Computed values

We ran DFT-PBE on In3Ga2Al3N8 in P3m1 and found that its formation energy from the elements is -0.5 eV atom⁻¹.
When β-potassium carbonate in C2/c (+1% uniaxial strain along [010]) is calculated with DFT-PBE, the cell volume per atom is 17 Å3/atom. Measurements on unstrained K2CO3 (P21/c) find a volume of 15.71 Å³/atom (diffraction).
We ran PW91 on ruthenium (-2.4% biaxial strain in the (10-10) plane) and found that its calculated bandgap energy is 0.0 eV. When unstrained Ru (hexagonal, P63/mmc) is measured, the band gap is 0 eV (a metal, no gap).
When trigonal Co2Fe3Pt in P-3m1 (+1.12% shear strain between [11-20] and [0001]) is calculated with DFT-PBEsol, the DOS within ~0.2 eV of EF is 1.051 states/eV per atom, the spin polarization ratio near the Fermi energy is -73.22 %, the largest single-site spin moment (m_max) is 2.741 Bohr magnetons, the strain energy is 0.111 meV/atom and the τ is 0.286 GPa.
When monoclinic AlAs2B7N6 in Pm is calculated with optB88-vdW, the DOS within ~0.4 eV of EF is 0.128 states/eV per atom.
When Ta3Al5 in Pmmm (+5.4% shear strain between [010] and [100]) is calculated with DFT-r2SCAN, the DOS within ~0.2 eV of EF is 0.439 states/eV per atom.
When trigonal PtS5SeSn2 in P3m1 (+0.5% uniaxial strain along [0001]) is calculated with PBE+D3(BJ) (remark: doubtful), the harmonic average of the effective mass of holes over crystal directions is 1.126 m_0.
We ran DFT-r2SCAN on a 2D sheet of SeTeW (remark: without LO-TO splitting) and found that its highest Γ-point phonon frequency is 282 cm⁻¹.